Calculated properties

Ge4TeSe3 [R3m] by GGA-PBEsol => mean atomic volume 23.1 A^3/atom
ordered MnSe₀.₅Te₀.₅ [R3m] by PET-OMat-S (machine-learned potential) (remark: not the ground state) => mean atomic volume 28.9 A^3/atom
Ag2CO3 [P21/m] by GGA-PBEsol => mean atomic volume 12.3 A^3/atom; vs expt.: volume = 12.57 Å³/atom (diffraction)
Mg3Zn2CdS3Se3 [Cm] by GGA-PBE => mean atomic volume 24.3 A^3/atom
YScTa₂O₈ [P2] by GGA-PBE => mean atomic volume 12.4 A^3/atom
rock-salt AlP [Fm-3m] by PET-OMat-S (machine-learned potential) => mean atomic volume 16.2 A^3/atom
GaAlSe3 [R32] by GGA-PBE => mean atomic volume 21.7 A^3/atom
3R-MoS2 [R3m] by optB88-vdW => mean atomic volume 18.4 A^3/atom; vs expt.: volume = 17.73 Å³/atom (diffraction)